DFT results

Rb₂Se₃ (space group Cmc2₁) by PBE+D3 (remark: doubtful: it includes the strain energy of another functional's geometry) → formation energy -0.98 eV/atom
Ga₄InAlN₆ (space group Cmm2) by rVV10 → formation energy -0.16 eV/atom
W₂NbS₄Se₂ (space group Cm), 2D sheet, 1 layer thick by MACE-MPA-0 (machine-learned potential) (remark: doubtful: it includes the strain energy of another functional's geometry) → formation energy -0.82 eV/atom
hafnium zirconate (space group P2₁/c) by PBE (remark: doubtful: it includes the strain energy of another functional's geometry) → formation energy -3.42 eV/atom
WTaC (space group P3m1) by PBEsol → formation energy -0.38 eV/atom
In₂ScN₃ (space group Immm) by PET-OMat-S (machine-learned potential) → formation energy -0.44 eV/atom
ZnCuMg₂O₄ (space group Pmmm) by LAK (remark: doubtful: it includes the strain energy of another functional's geometry) → formation energy -2.08 eV/atom
cubic zirconium trialuminide by PET-MAD-S 1.6 (machine-learned potential) → formation energy -0.51 eV/atom; vs measured: ZrAl3 (D023 tetragonal (tI16), I4/mmm): formation enthalpy = -206.4 kJ/mol (298 K, solution calorimetry in liquid Al)